Task: estimate the r2SCAN result for VCo (Cmmm) (no spin).
Answer: volume 11.4 Å3/atom

Q: What does r2SCAN give for Sm4Cu5P7 (I-42m)?
A: The volume is 17.5 Å3/atom.

Task: estimate the PBEsol result for Mg3RhSn (Cmcm, No. 63).
Answer: volume 19.3 Å3/atom

Q: What does r²SCAN+rVV10 give for NbO (Pm-3m, No. 221)?
A: The volume is 12.4 Å3/atom.
When NbO (Pm-3m) is measured, the volume is 12.44 Å³/atom (diffraction).

Task: estimate the r2SCAN result for Ba4Pd (P2/m, No. 10).
Answer: volume 54.7 Å3/atom

Q: What does r2SCAN give for Cr3AlC2 MAX phase (P63/mmc, No. 194) (NSP calculation)?
A: The volume is 10.2 Å3/atom.

Task: estimate the PBEsol result for GdDyC4 (Cmmm, No. 65).
Answer: volume 13.7 Å3/atom

Q: What does HSE06 give for KGaSb4 (Pnma)?
A: The volume is 33.4 Å3/atom.

Task: estimate the r2SCAN result for Sc4V23HgGe24 (C2, No. 5).
Answer: volume 15.3 Å3/atom

Q: What does r2SCAN give for MgZn2(AsO4)2 (P21/c)?
A: The volume is 13.2 Å3/atom.

Q: What does PBEsol give for CaAc3 (P63/mmc, No. 194)?
A: The volume is 41.8 Å3/atom.

Task: estimate the r2SCAN result for Ti3RuO8 (Immm, No. 71).
Answer: volume 10.5 Å3/atom

Q: What does r2SCAN give for Rb2AlF5 (Pnma, No. 62)?
A: The volume is 15.3 Å3/atom.

Q: What does r²SCAN+U give for Li2V12O29 (C2/m, No. 12)?
A: The volume is 11.7 Å3/atom.

Task: estimate the r²SCAN+U result for Nb8WMo7O32 (Fmm2).
Answer: volume 11.9 Å3/atom

Q: What does r2SCAN give for ZrNi3Si2 (C2/m)?
A: The volume is 13.0 Å3/atom.

Task: estimate the HSE06+D3 result for Rb2TiBr4F2 (I4/mmm, No. 139).
Answer: volume 27.9 Å3/atom

Task: estimate the r2SCAN result for Ta18HgGe11 (C2).
Answer: volume 16.7 Å3/atom

Task: estimate the r2SCAN result for LaPd3In2 (P6/mmm).
Answer: volume 20.9 Å3/atom

Q: What does r2SCAN give for ScMnGe (P-62m, No. 189)?
A: The volume is 17.3 Å3/atom.

Task: estimate the r2SCAN result for Ti2Ge3 (Immm).
Answer: volume 16.5 Å3/atom

Task: estimate the r²SCAN+U result for Ni5(SeO3)4Br2 (P-1).
Answer: volume 14.7 Å3/atom
When it is measured, the volume is 14.56 Å³/atom (293 K, diffraction).

Q: What does r2SCAN give for BiHgO3 (R-3c, No. 167)?
A: The volume is 14.8 Å3/atom.

Q: What does r2SCAN give for NbAuAl2 (P4/mmm)?
A: The volume is 16.1 Å3/atom.

Q: What does r²SCAN+rVV10 give for Cu2PdTe6 (P-31m)?
A: The volume is 23.7 Å3/atom.

Task: estimate the PBE0 result for orthorhombic La2CoO4.
Answer: volume 13.8 Å3/atom
Measurements on La2CoO4 (Cmce) find a volume of 13.50 Å³/atom (diffraction).

Task: estimate the r2SCAN result for Cd24Zn7RuO32 (Cm, No. 8).
Answer: volume 15.2 Å3/atom

Task: estimate the r²SCAN+U result for CaVSi2O6 (C2/c).
Answer: volume 11.3 Å3/atom

Q: What does r²SCANh give for AgAuSe (Cmcm, No. 63)?
A: The volume is 23.9 Å3/atom.

Q: What does r²SCAN+rVV10 give for Si3As4 (I-42m)?
A: The volume is 21.6 Å3/atom.

Task: estimate the r²SCAN+rVV10 result for YReB4 (Pbam, No. 55).
Answer: volume 10.3 Å3/atom

Task: estimate the r2SCAN result for Al (Fd-3m) (no spin).
Answer: volume 16.7 Å3/atom
Experimentally, Al (Fm-3m) has a volume of 16.60 Å³/atom (diffraction).